How well do first-principles methods describe EuB6 (Pm-3m)?

### Highest zone-center phonon (calculated without LO-TO splitting)
| source | value | notes |
|---|---|---|
| DFT (r2SCAN) | 1255 cm⁻¹ | calculated |
| DFT-PBEsol | 1286 cm⁻¹ | calculated |
| PET-OMat-S (machine-learned potential) | 1245 cm⁻¹ | calculated |
| experiment | 1264 cm⁻¹ | single crystal, 300 K, Raman scattering |
| experiment | 1238 cm⁻¹ | 300 K, A1g, highest of the Raman-active modes, Raman scattering |

### Lattice constant a
| source | value | notes |
|---|---|---|
| vdW-DF3-opt2 | 4.135 Å | calculated |
| BLYP | 4.186 Å | calculated |
| optB86b-vdW | 4.145 Å | calculated |
| hybrid DFT (HSE06) | 4.167 Å | calculated |
| DFT-PBE | 4.154 Å | calculated |
| DFT-PBEsol | 4.126 Å | calculated |
| PBE0 | 4.167 Å | calculated |
| HSEsol | 4.146 Å | calculated |
| DFT (r2SCAN) | 4.151 Å | calculated |
| DFT (LDA) | 4.089 Å | calculated |
| r2SCAN+D3 | 4.137 Å | calculated |
| HSE06+D3 | 4.128 Å | calculated |
| RPBE | 4.188 Å | calculated |
| r2SCANh | 4.161 Å | calculated |
| experiment | 4.185 Å | cubic |
| experiment | 4.186 Å | CaB6 type, 300 K |